Simulation summary

Formula & Symmetry & System & Theory & Remark & Result & measured \\
\hline
Ba4PtAu & C2/m, No. 12 & - & HSE06 & - & formation energy -0.61 eV/atom & - \\
UPdPt4 & F-43m, No. 216 & - & mBEEF & - & formation energy -0.56 eV/atom & - \\
C10H12N2O8S2 & P-1, No. 2 & -2% isotropic strain within the (001) plane & vdW-DF3-opt1 & - & calculated smallest direct gap 3.274 eV & - \\
Ca2PtO4 & Cmmm, No. 65 & under 6 GPa & r²SCAN & - & calculated band gap 1.65 eV & - \\
CuGaSi2O6 & R3 & -1% biaxial strain in the (0001) plane & rSCAN & doubtful & hole mass (harmonic mean over directions) 5.050 m_e & - \\
C6H10Cl4N4Pt & P-1, No. 2 & under 1.5 GPa & HSE06+D3 & - & volume 11.6 Å³/atom & C6H10Cl4N4Pt (P-1) at ambient pressure: volume = 12.15 Å³/atom (293 K, diffraction) \\
FeCoSi & P6_3/mmc, No. 194 & - & r²SCAN & - & density of states within about 0.2 eV of the Fermi level 0.643 states/eV per atom; spin polarisation near the Fermi level -45.58 %; largest spin moment on one atom 2.715 μB & - \\
ScPS2Se2 & P1, No. 1 & - & LDA & - & hole mass (harmonic mean over directions) 1.056 m_e & - \\